First-principles data

- Al$_{2}$Cl$_{8}$Ti (C2/c), Al$_{\mathrm{Ti}}^{×}$, supercell size: 44 atoms: r2SCAN+D3(BJ) theoretical width of the largest electronic gap close to E$_{F}$ 3.128 eV, theoretical highest occupied to lowest unoccupied eigenvalue gap 1.067 eV
- BS$_{2}$ (P2$_{1}$/c): HISS+SOC theoretical width of the largest electronic gap close to E$_{F}$ 3.697 eV, theoretical highest occupied to lowest unoccupied eigenvalue gap 3.697 eV
- Ga$_{7}$Te$_{10}$ (R32): HSE06 hybrid DFT theoretical width of the largest electronic gap close to E$_{F}$ 1.546 eV, theoretical highest occupied to lowest unoccupied eigenvalue gap 1.546 eV
- GeSi$_{2}$ (P6$_{3}$/mmc), P$_{\mathrm{Si}}$ (next to 4 Si), on 1 of 24 sublattice sites: HSE12 theoretical width of the largest electronic gap close to E$_{F}$ 0.412 eV, theoretical highest occupied to lowest unoccupied eigenvalue gap 0.000 eV, total spin moment per cell 1 Bohr magnetons, maximum site-projected spin moment 0.040 Bohr magnetons
- Cd5OS4 (I-4m2): r2SCAN meta-GGA theoretical width of the largest electronic gap close to E$_{F}$ 1.168 eV, theoretical highest occupied to lowest unoccupied eigenvalue gap 1.168 eV
- H4MnAs3NS6 (R3), C substituting for N, 1 in 4: GGA-PBEsol theoretical width of the largest electronic gap close to E$_{F}$ 0.516 eV, theoretical highest occupied to lowest unoccupied eigenvalue gap 0.000 eV; vs lab value: undoped H4MnAs3NS6 (R3): band gap = 2.08 eV (optical absorption edge)
- Ga4Al4PAs7 (R3): r2SCAN+D3(BJ)-ATM+SOC theoretical width of the largest electronic gap close to E$_{F}$ 0.259 eV, theoretical highest occupied to lowest unoccupied eigenvalue gap 0.259 eV
- Ba$_{4}$O$_{12}$PbSn$_{3}$ (Im-3m): r2SCAN meta-GGA theoretical width of the largest electronic gap close to E$_{F}$ 0.742 eV, theoretical highest occupied to lowest unoccupied eigenvalue gap 0.659 eV
- MgAg2TiS4 (I-4), P substituting for S, 1 in 16: HSE06 hybrid DFT theoretical width of the largest electronic gap close to E$_{F}$ 1.101 eV, theoretical highest occupied to lowest unoccupied eigenvalue gap 0.944 eV, total spin moment per cell 1 Bohr magnetons, maximum site-projected spin moment 0.340 Bohr magnetons
- Cl$_{6}$Cu$_{2}$Sn, Au$_{\mathrm{Cu}}$ in a sheet, on 1 of 8 sublattice sites: GGA-PBEsol theoretical width of the largest electronic gap close to E$_{F}$ 1.840 eV, theoretical highest occupied to lowest unoccupied eigenvalue gap 0.760 eV
- RaS2 (C2/c), Se substituting for S, 1 in 16: r2SCAN meta-GGA theoretical width of the largest electronic gap close to E$_{F}$ 1.887 eV, theoretical highest occupied to lowest unoccupied eigenvalue gap 1.887 eV
- demicheleite-(Cl) (BiClS), Mg$_{\mathrm{Bi}}$, x_Mg = 12.5%: r2SCAN+rVV10 theoretical width of the largest electronic gap close to E$_{F}$ 1.923 eV, theoretical highest occupied to lowest unoccupied eigenvalue gap 0.000 eV; vs lab value: undoped BiClS (Pnma): band gap = 1.89 eV (experimental value quoted from Springer Materials)